We ran PBE+D3(BJ) on Hf3V2Se8Te2 in P3m1 ([1-100] axis strained uniaxially by -0.75%) and found that its average volume per atom is 23 Å³ per atom.

We ran DFT (LDA) on AuInBr4 in P3m1 and found that its ΔHf is -0.6 eV/atom.

When gamma-molybdenum monocarbide in P-6m2 ([0001] axis strained uniaxially by -0.5%) is calculated with MACE-MPA-0 (machine-learned potential), the average volume per atom is 10 Å³ per atom.

We ran PBE+D3(BJ) on InS in P63/mmc and found that its elastic constant C33 is 37.38 GPa, its elastic constant C44 is 9.90 GPa and its ν_VRH is 0.270.

When KSc3VP4 in P-43m is calculated with PET-OMat-S (machine-learned potential), the average volume per atom is 28 Å³ per atom.

When GaIn3Sb4 in Amm2 is calculated with DFT-PBEsol, the Debye temperature (elastic) is 201.7 K.

We ran MACE-MPA-0 (machine-learned potential) on AuCrS2 in R-3m (remark: not the ground state) and found that its ΔHf is -0.2 eV/atom.

When HfWSi in Ima2 is calculated with DFT-PBEsol, the D(E) averaged from about 0.2 eV below to about 0.2 eV above EF is 0.502 states/eV per atom, the ħω_p (directional average) is 2.703 eV and the product of resistivity and electron mean free path, averaged over directions is 24.03 10⁻¹⁶ Ω m².

We ran DFT (LDA) on WNbO4 in Cmmm ([010] axis strained uniaxially by -0.5%) and found that its average volume per atom is 11 Å³ per atom.

We ran PW91 on zinc germanium nitride (ZnGeN2) in R3m (biaxially strained by +0.8% in the (0001) plane) and found that its lowest optical phonon frequency at Γ (imaginary shown as negative) is 119.3 cm^-1.

When a sheet of MoS2 is calculated with WC (remark: without LO-TO splitting), the highest optical phonon frequency at Γ is 470 cm^-1.

When Fe8Co5Pd3 in Cmm2 (biaxially strained by +3% in the (001) plane) is calculated with DFT-PBE, the D(E) averaged from about 0.4 eV below to about 0.4 eV above EF is 0.879 states/eV per atom, the spin polarization around the Fermi energy is -66.86 %, the maximum site-projected spin moment is 2.931 μ_B and the mean in-plane normal stress in the tension-positive convention is 7.121 GPa.

We ran PET-OMat-S (machine-learned potential) on LiAgPbN2 in P-4m2 and found that its average volume per atom is 16 Å³ per atom.

We ran DFT-PBEsol on EuAg3Au2 in Cmmm (remark: doubtful) and found that its D(E) averaged from about 0.2 eV below to about 0.2 eV above EF is 0.835 states/eV per atom and its spin polarization around the Fermi energy is 55.36 %.

We ran PW91 on Sb4AlGaN3P3 in P3m1 and found that its D(E) averaged from about 0.4 eV below to about 0.4 eV above EF is 0.234 states/eV per atom.

When Sc2AgSiN4 in P-6m2 is calculated with PET-MAD-S 1.6 (machine-learned potential), the elastic constant C11 is 152.9 GPa, the elastic constant C12 is 190.6 GPa, the elastic constant C13 is 93.53 GPa, the elastic constant C33 is 297.6 GPa and the elastic constant C44 is 72.16 GPa.

When rhombohedral Sb in R-3m is calculated with DFT-PBE, the average volume per atom is 32 Å³ per atom. In experiments on it, the volume is 29.96 Å³/atom (4 K, diffraction).

We ran DFT-PBEsol on TiCoNiSi6 in P3m1 (+2% strain along [1-100], no Poisson relaxation) and found that its average nearest-neighbour interatomic distance is 2.321 Å, its shortest Ti–neighbor distance in the first coordination shell is 2.597 Å and its distance from Ti to its farthest first-shell neighbor is 2.843 Å.

We ran DFT-PBEsol on NbAl2 in I4/mmm (at 3 GPa) and found that its average volume per atom is 16 Å³ per atom.

We ran r2SCANh on wurtzite indium antimonide and found that its theoretical band gap Eg is 0.6 eV. In experiments on InSb (F-43m), the band gap is 0.17 eV (298 K, direct).

When CuAg2Sn in Fm-3m is calculated with revTPSS, the average volume per atom is 17 Å³ per atom.

When MgSnO2 in P4/nmm is calculated with PBE0@PBE, the theoretical band gap Eg is 3.5 eV.

When zinc silicon nitride (ZnSiN2) in R3m (biaxially strained by -2.4% in the (0001) plane) is calculated with PET-MAD-S 1.6 (machine-learned potential) (remark: without LO-TO splitting), the highest optical phonon frequency at Γ is 1044 cm^-1.

When SnSi4C5 in I-4m2 (+3.38% shear strain between [110] and [001]) is calculated with DFT-PBE, the E_strain is 7.804 meV/atom and the τ is 6.412 GPa.